- AlSi2NbO8 (I-4m2): DFT-PBEsol hole effective mass m_h* harmonically averaged over directions 1.855 m₀
- Ta2VMoP4 (Pm): DFT-PBEsol (remark: doubtful: it includes the strain energy of another functional's geometry) ΔE_f -0.82 eV per atom
- scandium aluminum oxide ScAlO₃ (R3m, rhombohedral): DFT-PBEsol conduction-band effective mass 1.50 m₀
- strontium aluminum tin oxide SrAl₂SnO₆ (P4/mmm, tetragonal), under 8 GPa pressure: DFT (LDA) theoretical E_gap 0.00 eV
- δ′-NbN (P6₃/mmc, hexagonal): DFT-PBE lowest zone-centre optic mode frequency (negative when imaginary) 166.9 cm^-1
- δ-TiN, biaxially strained by -0.75% in the (110) plane: DFT-PBE lowest zone-centre optic mode frequency (negative when imaginary) 509.6 cm^-1
- cubic double perovskite WZnSr₂O₆, under 2 GPa pressure: DFT-PBE (remark: without LO-TO splitting) maximum zone-center phonon frequency (no LO-TO splitting) 846 cm^-1; vs measured: WZnSr2O6 (P21/c) at ambient pressure: highest zone-centre phonon 855 cm⁻¹ (powder, Raman)
- Ba2NbTiO6 (P4/mmm): PET-OMat-S (machine-learned potential) atomic volume 13.8 Å³/atom
- yttrium scandium indium nitride YScInN₃ (P3m1, trigonal): r²SCAN+D3(BJ) static dielectric constant 40.6
- cubic perovskite RuSrO₃, under 7.5 GPa pressure: hybrid DFT (HSE06) theoretical E_gap 0.00 eV; vs measured: RuSrO3 (Pnma) at ambient pressure: band gap 0 eV (a metal, no gap)
- titanium molybdenum nitride Ti₃MoN₂ (Imm2, orthorhombic), ε_[010] = +1.5%, uniaxial: DFT (r2SCAN) lattice parameter along the a axis 4.128 Å, unit-cell edge length b 4.242 Å, unit cell dimension c 8.608 Å, density ρ 5.895 g cm⁻³, mean nearest-neighbour distance 2.026 Å, shortest N–neighbor distance in the first coordination shell 1.979 Å
- lead iron titanium oxide PbFe₂TiO₆ (R3, rhombohedral), fixed BaFe₂TiO₆ cell: DFT-PBEsol (remark: doubtful) conduction-band effective mass 5.44 m₀